With GGA-PBEsol, we obtain for a phosphorus substitutional on carbon (site 6 of 6) in TiSiC2 (#156) (1 in 24) a lattice parameter a of 3.189 Å, a unit-cell parameter c of 16.08 Å, a mean dopant–neighbour distance over the 4 closest atoms of 2.246 Å and a relative change in volume per atom of 2.065 %.
Calculations on an arsenic substitutional on carbon (site 1 of 4) in SnSi3C4 (#156) (under -1.5% of biaxial strain in the (0001) plane (on the ordered crystal's own axes), 1 in 16) with GGA-PBEsol yield a lattice parameter a of 3.147 Å, a unit-cell parameter c of 10.79 Å, a mean dopant–neighbour distance over the 4 closest atoms of 2.222 Å and a relative change in volume per atom of 1.947 %.
With GGA-PBEsol, we obtain for a bismuth substitutional on hafnium in a sheet of HfSe2 (hafnium diselenide) (1 in 12) a lattice parameter a of 3.728 Å, a thickness excluding van der Waals radii of 3.247 Å, a mean dopant–neighbour distance over the 6 closest atoms of 2.867 Å and a relative variation of the area per atom of 1.170 %.
Calculations on LuSc2F9 (#65) with GGA-PBEsol yield a lattice parameter a of 5.794 Å, a lattice parameter b of 17.39 Å and a unit-cell parameter c of 4.115 Å.
Calculations on TiNiSi2 (#31) with GGA-PBE yield a lattice parameter a of 3.808 Å, a lattice parameter b of 5.523 Å and a unit-cell parameter c of 4.986 Å.
With GGA-PBE, we obtain for a tin substitutional on phosphorus (next to 1 Ga and 3 In) in InGaPAs (#160) (1 in 8) a lattice parameter a of 4.155 Å, a unit-cell parameter c of 41.26 Å, a mean dopant–neighbour distance over the 4 closest atoms of 2.699 Å and a relative change in volume per atom of 2.316 %.
Calculations on stishovite (silica) with GGA-PBE yield a lattice parameter a of 4.233 Å and a unit-cell parameter c of 2.694 Å. In experiments on it, a = 4.179, c = 2.665 Å (powder).
Calculations on B3 zinc oxide with GGA-PBE yield a lattice parameter a of 4.618 Å, a mass per unit volume of 5.488 g cm⁻³, an average nearest-neighbour interatomic distance of 2.000 Å and a shortest interatomic distance of 2.000 Å. In experiments on it, a = 4.47 Å (zinc-blende). In experiments on ZnO (P63mc), the density is 5.6 g/cm³ (pigment).
With r²SCAN, we obtain for Y3C2I (#164) a lattice parameter a of 3.740 Å and a unit-cell parameter c of 10.40 Å.
With GGA-PBE, we obtain for InAlPSb (#156) a lattice parameter a of 4.301 Å, a unit-cell parameter c of 7.049 Å, a mass per unit volume of 4.330 g cm⁻³, an average nearest-neighbour interatomic distance of 2.516 Å and a shortest interatomic distance of 2.389 Å.
Calculations on a sulfur substitutional on nitrogen (site 1 of 6) in Hf3TaNb2N6 (#156) (5.56% S) with r²SCAN yield a lattice parameter a of 3.064 Å, a unit-cell parameter c of 16.80 Å, a mean dopant–neighbour distance over the 6 closest atoms of 2.396 Å and a relative change in volume per atom of 2.529 %.
Calculations on NaCdO2 (R-3m) with GGA-PBEsol yield a lattice parameter a of 3.292 Å and a unit-cell parameter c of 16.41 Å.
With GGA-PBEsol, we obtain for CsSrBr3 (cesium strontium bromide) (#62) a lattice parameter a of 8.407 Å, a lattice parameter b of 11.65 Å, a unit-cell parameter c of 8.083 Å, a mass per unit volume of 3.861 g cm⁻³, an average nearest-neighbour interatomic distance of 3.119 Å and a shortest interatomic distance of 2.992 Å.
With GGA-PBEsol, we obtain for HfZrSe4 (#119) a lattice parameter a of 5.278 Å, a unit-cell parameter c of 10.95 Å, a mass per unit volume of 6.379 g cm⁻³, an average nearest-neighbour interatomic distance of 2.637 Å and a shortest interatomic distance of 2.633 Å.
With r²SCAN, we obtain for a zirconium substitutional on lutetium in LuInTa2O8 (#3) (1 in 4) a lattice parameter a of 4.921 Å, a lattice parameter b of 5.759 Å, a unit-cell parameter c of 5.194 Å, a mean dopant–neighbour distance over the 6 closest atoms of 2.127 Å and a relative change in volume per atom of -0.150 %.
Calculations on a bismuth substitutional on tungsten (site 3 of 4) in W4Se7Te (#6) (25% Bi) with r2SCAN+D3(BJ) yield a lattice parameter a of 6.044 Å, a lattice parameter b of 3.351 Å, a unit-cell parameter c of 13.85 Å, a mean dopant–neighbour distance over the 6 closest atoms of 2.938 Å and a relative change in volume per atom of 10.36 %.